hybrid DFT (HSE06) run on cristobalite-like GeSe2 in No. 122 finished: calculated direct band gap = 2.71 eV; vs lab value: GeSe2 (P21/c): band gap 2.5 eV (crystalline)
r²SCAN, with independent particles run on Pr2MgGe3 in No. 62 finished: k (film, λ = 193 nm) = 2.26, n (film, λ = 193 nm) = 1.18
r²SCAN+rVV10 run on Zn2GeSe4 in No. 82 finished: formation enthalpy = -0.60 eV per atom
r²SCAN+rVV10 run on K2Zr2O5 in No. 52 finished: bulk elastic modulus = 92 GPa
an optimally tuned hybrid with spin-orbit coupling run on CuAlTeSe in Cc finished: calculated electronic band gap = 2.29 eV
DFT (r2SCAN) run on vasilite (Pd16S7) finished: r2SCAN resistivity of a square wire of width 8 nm at room temperature, including any spin-orbit correction = 224.2 μΩ·cm, electron transport relaxation time τ_tr at room temperature (Drude model, r2SCAN, incl. any SOC correction) = 7.3 fs, phonon contribution to the resistivity at 77 K from Ziman's formula with the r2SCAN functional and any spin-orbit coupling (SOC) correction = 34.52 μΩ·cm, ħω_p (r2SCAN, incl. any SOC correction) = 1.89 eV, temperature coefficient of the phonon-limited resistivity at room temperature = 0.357 % per K, ρ_max/ρ_min over directions (r2SCAN, SOC-corrected where applicable) = 1.00
derived from displacements and Berry phases for the dielectric response (r²SCAN+U) run on K2CoV2O7 in P-421m finished: average frequency ω_avg of the polar lattice vibrations = 145 cm⁻¹
DFT (r2SCAN) run on Hf2Pt in No. 139 finished: ρ_calc = 15.89 g/cm^3, formation energy with respect to competing phases = 44 meV atom⁻¹, cohesive energy = 6.94 eV per atom, D(E_F) = 0.47 per eV per atom
the Bethe-Salpeter equation (on r²SCAN's bands, from G0W0's gap) run on tialite (Al2TiO5) finished: calculated first bright exciton energy (based on the G0W0 gap) = 4.67 eV
DFT (r2SCAN) run on Mo3Te4 (10-11) in No. 148 finished: surface energy = 0.27 J/m^2
DFT (r2SCAN) run on KAlSb4 in No. 62 finished: ρ_calc = 4.53 g/cm^3, formation energy with respect to competing phases = -32 meV atom⁻¹, cohesive energy = 2.76 eV per atom
r²SCAN+rVV10 run on YSb3Se6 in No. 11 finished: phonon mean free path at 50% cumulative lattice thermal conductivity at room temperature (BTE, r2SCAN) = 20.6 nm, isotope-pure κ_ph at room temperature, averaged over directions (BTE, r2SCAN) = 1.23 W/m-K, four-phonon (4ph) share of scattering among the phonons responsible for heat transport at room temperature from the Peierls–Boltzmann equation in r2SCAN = 7.7 %, largest eigenvalue of κ_lat (r2SCAN, phonon BTE, T = 300 K) = 2.20 W/m-K
DFT (r2SCAN) run on Mg3ZnTe4 in I-42m, temperature: 300 finished: largest eigenvalue of κ_lat (r2SCAN, phonon BTE, T = 300 K) = 12.15 W/m-K, isotope-pure κ_ph at room temperature, averaged over directions (BTE, r2SCAN) = 12.50 W/m-K, four-phonon (4ph) share of scattering among the phonons responsible for heat transport at room temperature from the Peierls–Boltzmann equation in r2SCAN = 17.5 %, phonon mean free path at 50% cumulative lattice thermal conductivity at room temperature (BTE, r2SCAN) = 235.8 nm, r2SCAN phonon thermal conductivity in the a direction at room temperature from Boltzmann transport theory = 12.15 W/m-K, b-axis lattice thermal conductivity at room temperature from the Boltzmann transport equation with r2SCAN = 12.15 W/m-K
DFT (r2SCAN) run on Hf2Al3C4 (0001) in No. 194 finished: surface energy = 1.69 J/m^2
Boltzmann equation in the hybrid HSE06 run on orthorhombic CaZrO3 in No. 62 finished: relative weight of the Wigner coherence term in κ_lat at room temperature (BTE with the HSE06 hybrid functional) = 15.51 %, max-to-min anisotropy ratio of the phonon thermal conductivity at room temperature from HSE06 BTE calculations = 1.17, LTC in the most thermally resistive direction at room temperature from the phonon Boltzmann equation at the HSE06 level = 3.93 W/m-K, mean ratio of phonon linewidth to phonon frequency at room temperature from the Boltzmann equation with HSE06 force constants = 2.86 %, average lattice thermal conductivity at room temperature from the Boltzmann transport equation (HSE06) = 4.35 W/m-K, isotropically averaged κ_ph for 20 nm grains at room temperature at the HSE06 level = 2.51 W/m-K; vs lab value: thermal conductivity 4.6 W/(m K) (commercial dielectric ceramic grade)
r²SCAN+U run on Fe7Ti3O15 in No. 9 finished: ρ_calc = 4.95 g/cm^3, formation energy with respect to competing phases = 30 meV atom⁻¹
a model fitted to full electron-phonon transport (PBEsol, on bands fitted to HSE06's, with spin-orbit coupling) run on BaCu2O2 in No. 141 finished: peak directionally averaged thermoelectric power factor for holes, predicted by a model fit to full matrix elements = 3.0 μW/(cm K²)
G0W0 from r²SCAN, with spin-orbit coupling where it matters, at 300 K run on MgZn3O4 in No. 8 finished: hole DOS effective mass (G0W0) = 2.36 m_0
perturbation theory (r²SCAN) run on LiScS2 in No. 166 finished: ε_inf specified in the AMSET settings = 6.2
DFT (r2SCAN) run on TiWN2 in No. 123 finished: formation enthalpy = -0.90 eV per atom
OFR2 run on B2 FeCo finished: cell volume per atom = 11.1 Å³/atom; vs lab value: volume 11.66 Å³/atom (diffraction)
r²SCANh, of the electrons alone, at long wavelengths run on BaSr3Zr4O12 in P4/mmm finished: optical anisotropy Δn = 0.000, optical index n = 2.021
DFT (r2SCAN) run on Ba2Ru7O18 in P-1, (011) surface finished: surface energy = 1.00 J/m^2
hybrid DFT (HSE06) run on K2NiF4-type CaNdAlO4 in No. 107 (remark: without LO-TO splitting) finished: highest Γ-point phonon frequency = 755 cm⁻¹